Calculated properties

At the rVV10 level, W3MoS3Se5 (space group P3m1) (at 3 GPa) shows a volume of 19.3 Å³/atom.
At the r2SCANh level, Sr3Al2As3P (space group C2, No. 5) (-1.2% uniaxial strain along [100]) shows a calculated minimum direct band gap of 2.065 eV.
According to r2SCAN, TiSiC2 (space group P-4m2) (-1.5% uniaxial strain along [110], other dimensions held) has a mean distance to the closest neighbouring atom of 1.932 angstrom, a smallest first-neighbour distance of titanium of 2.020 angstrom and a largest Ti–ligand distance in the first coordination shell of 2.020 angstrom.
According to SevenNet-0 (machine-learned potential), Cs2PtF2Br2 (space group Pmm2, No. 25) has a lowest zone-center optical phonon frequency (negative if imaginary) of 32.41 cm-1.
According to HSE06+D3(BJ), Zr2GeAsTe2 (space group P-4m2, No. 115) has a formation energy from the elements of -1.08 eV per atom.
According to HSE06, ZrNi2P2 (space group I4/mmm, No. 139) (-1% biaxial strain in the (100) plane) has a DOS within ~0.2 eV of EF of 0.168 states/eV per atom, an elastic strain energy of 3.059 meV/atom and a half-trace of the in-plane stress tensor (compression negative) of -3.955 GPa.
At the MACE-MPA-0+D3(BJ) (machine-learned potential) level, Sr4B2O6BrCl (space group P3m1) shows a formation energy from the elements of -3.01 eV per atom.
According to r2SCAN+D3(BJ), SnWMoS6 (space group Cm, No. 8) (+2% uniaxial strain along [010]) has an a of 15.84 angstrom, a lattice constant b of 3.358 angstrom, a c-axis lattice parameter of 7.135 angstrom, a density of 5.479 g/cm3, a mean distance to the closest neighbouring atom of 2.435 angstrom and a smallest first-neighbour distance of sulfur of 2.348 angstrom.
According to SG4, BaGaGeF (space group P4/nmm, No. 129) has a DOS within ~0.2 eV of EF of 0.097 states/eV per atom.
At the r2SCAN level, Ta3Al5 (space group Pmmm, No. 47) shows a volume of 16.1 Å³/atom.
According to r2SCAN, titanium dioxide(B) (space group C2/m, No. 12) has a density of 3.699 g/cm3, a mean distance to the closest neighbouring atom of 1.856 angstrom, an a of 12.21 angstrom, a lattice constant b of 3.744 angstrom, a c-axis lattice parameter of 6.560 angstrom and a conventional-cell β of 107.0 deg. Experiment gives TiO2 (C2/m) a density of 3.73 g/cm³ (TiO2(B), monoclinic) and a = 12.179, b = 3.741, c = 6.525 Å (powder, diffraction, on the paper's own axes).
At the PBEsol level, Si6CSn2Ge3 (space group C2, No. 5) (+1.6% biaxial strain in the (001) plane, other dimensions held) shows an elastic strain energy of 6.258 meV/atom and a half-trace of the in-plane stress tensor (compression negative) of 2.965 GPa.
At the PBEsol level, WMo2Cr (space group F-43m) (-1.5% biaxial strain in the (001) plane) shows a lowest zone-center optical phonon frequency (negative if imaginary) of 183.2 cm-1.
According to PET-OMat-S (machine-learned potential), HfCu2 (space group P6/mmm, No. 191) (+2.25% biaxial strain in the (0001) plane, other dimensions held) has a lowest zone-center optical phonon frequency (negative if imaginary) of 105.2 cm-1.
According to PBEsol+DMFT, MnGaGe (space group P4/nmm, No. 129) (+0.75% shear strain between [110] and [001]) has a largest lasting magnetic moment of any d shell in the paramagnetic regime of 2.420 Bohr magnetons and a maximum short-time (τ = 0) d-shell moment of 2.906 Bohr magnetons.
According to r2SCAN, HgCdSeTe (space group I212121, No. 24) (remark: without LO-TO splitting) has a top zone-centre optical mode of 175 cm-1.